When rocksalt AgCl is calculated with r2SCAN, the cohesive energy is 2.73 eV per atom. In experiments on it, the cohesive energy is 545 kJ/mol (heats of formation).

We ran HSEsol on ZnAl2O4 spinel (space group Fd-3m) (remark: the highest polar mode's) and found that its TO phonon at Γ is 673 cm⁻¹.

When rocksalt LiCl is calculated with HSE06+D3, the theoretical least direct gap is 8.23 eV. When it is measured, the band gap is 9.5 eV (NaCl structure, approximate value).

When orthorhombic intermetallic GdNi (space group Cmcm) is calculated with PBE0, the lattice constant a is 3.741 Å, the lattice constant b is 10.217 Å and the lattice constant c is 4.310 Å. In the lab, it shows a = 3.778, b = 10.365, c = 4.221 Å (diffraction, on the paper's own axes).

When cubic indium telluride InTe (space group Fm-3m) is calculated with revPBE+D3, the TO phonon at Γ is 97.4 cm⁻¹.

When diamond cubic Sn is calculated with AM05, the bulk modulus is 40 GPa. Measurements on it find a bulk modulus of 42.6 GPa (α (diamond cubic)).

When tetragonal Mn2Sb (space group P4/nmm) is calculated with revTPSS, the spin moment of Mn is 3.38 μB. Experiment gives it an ordered moment of 2.13 μB (Cu2Sb type, for Mn, Mn I site).

When chalcopyrite ZnSnP2 (space group I-42d) (on the r2SCAN+D4 structure) is calculated with r2SCAN (remark: of the electrons alone, at long wavelengths), the refractive index is 3.24 and the birefringence is 0.00165.

When 1T-PtS2 (space group P-3m1) is calculated with B3LYP (remark: it relaxed far from the starting structure; without LO-TO splitting), the highest zone-center phonon frequency is 332 cm⁻¹. Experimentally, PtS2 (P-3m1) has a highest zone-centre phonon of 343 cm⁻¹ (film, Raman).

When C15 LaPt2 (space group Fd-3m) is calculated with PET-OMATPES (a learned potential that was trained on r2SCAN), at its own relaxed structure and not DFT's, the formation energy is -1.15 eV per atom.

We ran r2SCAN0 on spinel-type K2Hg(CN)4 and found that its theoretical band gap is 8.54 eV.

We ran revPBE on orthorhombic NaBaP3O9 (space group P2_12_12_1) and found that its lattice constant a is 6.026 Å, its lattice constant b is 11.440 Å and its lattice constant c is 12.656 Å. In the lab, NaBaP3O9 (P212121) shows a = 5.785, b = 11.055, c = 12.278 Å (diffraction, on the paper's own axes).